formula	symmetry	case	functional	remark	result	measured
ScVH2	Pmmm, no. 47	-	DFT (LDA)	doubtful: it includes the strain energy of another functional's geometry	ΔE_f -0.38 eV/atom	-
Co2AlNi	Pmmm, no. 47	-	PET-OMat-S (machine-learned potential)	-	polycrystalline shear modulus in the Voigt-Reuss-Hill approximation 68.82 GPa; VRH-averaged elastic modulus E 181.8 GPa; Poisson's ratio (Hill) 0.321; longitudinal wave velocity of the polycrystalline aggregate 5.921 km/s; S-wave velocity of the polycrystalline material 3.043 km/s; θ_D^el 451.2 K	-
Sr2HfTiO6	Amm2	-	DFT-PBEsol	-	lowest zone-center optical phonon frequency (negative if imaginary) 72.53 cm^-1	-
Zn2TeSe	P-4m2	-0.5% biaxial strain in the (100) plane	PET-MAD-S 1.6 (machine-learned potential)	-	volume per atom 25.4 Å³/atom	-
TiW	Cmmm, no. 65	+2% biaxial strain in the (001) plane	DFT-PBEsol	-	D(E) averaged from about 0.2 eV below to about 0.2 eV above E_F 1.268 states/eV per atom; Fermi-surface average of v_F 4.265 10⁵ m/s; strain energy E_s 10.97 meV per atom; average in-plane stress (tensile positive) 5.472 GPa	-
CdZnSeTe	P3m1, no. 156	+0.75% biaxial strain in the (11-20) plane	hybrid DFT (HSE06)	-	calculated direct gap E_g,dir 1.474 eV	-
GeSiO4	Cmmm	-	r2SCAN+rVV10	doubtful: it includes the strain energy of another functional's geometry	ΔE_f -2.44 eV/atom	-
AlInGa2O6	R3	-	MACE-MPA-0 (machine-learned potential)	-	K_0 184 GPa	-
Ge3Sn	P3m1	-	DFT-PBEsol	-	lowest zone-center optical phonon frequency (negative if imaginary) 39.05 cm^-1	-
In2AlPAs2	I-4m2, no. 119	-	DFT-PBE	-	electron effective mass m* 0.04 mₑ	-
K4SrSe2F2	P4/mmm, no. 123	-	SevenNet-l3i5+D3(BJ) (machine-learned potential)	-	volume per atom 38.4 Å³/atom	-
wurtzite tin carbide	-	-	DFT-PBE	-	volume per atom 16.7 Å³/atom	-
Cd2Mg2S3Te	Pmmm, no. 47	at 4 GPa	DFT (r2SCAN)	-	volume per atom 20.3 Å³/atom	-
IrPt3Si4	Pm, no. 6	+4.5% shear strain between [001] and [010]	DFT-PBEsol	-	calculated bandgap 0.00 eV	-
BST50	P4/mmm, no. 123	+6.75% shear strain between [110] and [001]	GLLB-SC	-	calculated bandgap 3.50 eV	Ba0.5Sr0.5TiO3 (alloy, Pm-3m): optical gap = 3.2 eV (film, spin-coated at 8000 rpm on Si(100), annealed 850 C, reflectance Tauc plot)
BaSrHf2O6	P4/mmm, no. 123	-	HSE06@PBE	-	calculated bandgap 5.46 eV	-
Fe2Co5Ni	P4/mmm	+2% uniaxial strain along [001], other dimensions held	DFT-PBEsol	-	net magnetic moment μ 1.70 Bohr magnetons per atom	-
TiSiC2	P3m1	-	DFT (LDA)	-	calculated direct gap E_g,dir 1.014 eV	-
GaBSb2	P3m1, no. 156	-	DFT-PBE	without LO-TO splitting	highest-frequency Γ mode without LO–TO splitting 529 cm^-1	-
Hf2ZrSiO8	I-4m2, no. 119	+1.5% biaxial strain in the (001) plane, other dimensions held	vdW-DF-cx	-	calculated bandgap 4.23 eV	-
WSTe	P-6m2	-	hybrid DFT (HSE06)	doubtful: the gap is so narrow that the bands may be crossed or inverted	calculated bandgap 0.09 eV	-
Mo2SSe3	P3m1, no. 156	+1.5% biaxial strain in the (0001) plane, other dimensions held	PBE+D3(BJ)	without LO-TO splitting	highest-frequency Γ mode without LO–TO splitting 425 cm^-1	-
NbTiSi4	C2/m	+1.5% biaxial strain in the (001) plane, other dimensions held	DFT-PBEsol	-	D(E) averaged from about 0.4 eV below to about 0.4 eV above E_F 0.418 states/eV per atom; strain energy E_s 6.689 meV per atom; average in-plane stress (tensile positive) 4.489 GPa	-
cubic STO	Pm-3m, no. 221	-3% biaxial strain in the (111) plane	DFT (LDA)	-	volume per atom 11.0 Å³/atom	unstrained SrTiO3 (Pm-3m): volume = 11.91 Å³/atom (diffraction)
LaYO3	P3m1	at 2.5 GPa	GW (G0W0@PBE)	-	calculated direct gap E_g,dir 6.081 eV	-
Sr2TiGeO6	Fm-3m, no. 225	-	DFT-PBEsol	doubtful	electron effective mass m* 1.45 mₑ	-
Pb2ZrTiO6	R3m	-	MACE-MPA-0 (machine-learned potential)	-	total-energy difference E − E_I4mm -0.14 meV per atom	-
Co3Ni	P2/m, no. 10	-	PET-OMat-S (machine-learned potential)	-	ΔE_f -0.01 eV/atom	-
Sc6InN7	R-3m	at 2 GPa	RPBE	-	calculated bandgap 0.32 eV	-
Tm4Zr5Fe2As4	P4/mbm, no. 127	-	DFT-PBE	-	lattice parameter along the a axis 12.65 Å; c 3.809 Å	-
α-stannous oxide	P4/nmm, no. 129	-	PBE+D3(BJ)	-	K_0 42 GPa	bulk modulus = 35 GPa
ZrMo2O8	-	sheet	PBE+U	-	VBM depth below vacuum 8.80 eV	-